Compound  Symmetry  Functional  Remark  ΔEf [eV/atom]  lab value
Nb3Rh  P4/mmm, tetragonal  PET-OMAD-S (machine-learned potential)  -  -0.21  -
Pb4Zn2Se5Te  P-3m1  r2SCAN+SOC  -  -0.48  -
ZnIn2S2Se2  P1, triclinic  SCAN+rVV10  -  -0.75  -
AuZn2  C2/m, monoclinic  r²SCAN  -  -0.15  -
CdSnSTe  Pmm2, orthorhombic  HSE06  -  -0.40  -
CdGePAs  I212121, orthorhombic  PBEsol  -  -0.06  -
Ga5AlSb6  P31m, trigonal  r²SCAN  -  -0.23  -
Zr4Ge2CN  P-3m1, trigonal  r2SCAN+SOC  -  -1.11  -
NbPdGa  P-6m2, hexagonal  r2SCAN+SOC  -  -0.44  -
RbCdCl3  P63/mmc  HSE06  doubtful: it includes the strain energy of another functional's geometry  -1.59  RbCdCl3 (Pnma): formation enthalpy = -856.3 kJ/mol, or -1.775 eV per atom (by solution calorimetry)
La2AgGa3  Cm, monoclinic  HSE06  -  -0.67  -
ordered Al0.25Ga0.75Se2  P1, triclinic  r2SCAN+D4  doubtful: it includes the strain energy of another functional's geometry  -0.55  -
AIS (AgInS2)  Pmn21, orthorhombic  rev-vdW-DF2  -  -0.44  -
PbGeSeTe  R3m, rhombohedral  PBEsol  -  -0.29  -
Y4Si2N  I4/mmm, tetragonal  r²SCAN  -  -1.05  -
SnZn4SSe4  R3m, rhombohedral  MACE-MPA-0 (machine-learned potential)  -  -0.62  -
CaCu2SiO4  I-42m, tetragonal  r²SCAN  -  -2.04  -
Au3Sb  I4/mmm, tetragonal  r²SCAN  -  0.12  -
GaAl2N3  Immm, orthorhombic  WC  doubtful: it includes the strain energy of another functional's geometry  -1.13  -
CaCu2C2  Fddd  PBEsol  -  0.62  -
Zr2PdSb3  P-4m2, tetragonal  PET-MAD-S 1.6 (machine-learned potential)  -  -0.66  -
LaScGa2  P4/mmm, tetragonal  r2SCAN+SOC  -  -0.65  -
Pb3Ge5  Pmm2, orthorhombic  LDA  doubtful: it includes the strain energy of another functional's geometry  0.23  -
CsRbNa2S2  P4mm  SOGGA11  -  -0.78  -
Hf2MoRu  P4/mmm, tetragonal  OFR2  -  -0.40  -
TiPt5P  P4/mmm  PET-OMat-S (machine-learned potential)  -  -0.70  -
In3Al4P7  R3m, rhombohedral  PET-OMat-S (machine-learned potential)  -  -0.43  -
SnAu2InSb2  P-4m2, tetragonal  PET-OMat-S (machine-learned potential)  -  -0.10  -
AgCuO2  C2/m  PBEsol  -  -0.37  -
ordered LaSe0.5S1.5  Imm2, orthorhombic  LDA  doubtful: it includes the strain energy of another functional's geometry  -1.89  -
Ag2TiSeTe2  Cmc21, orthorhombic  r²SCAN  -  -0.46  -
Sc3RuCu2  P4/mmm  r²SCAN  -  -0.44  -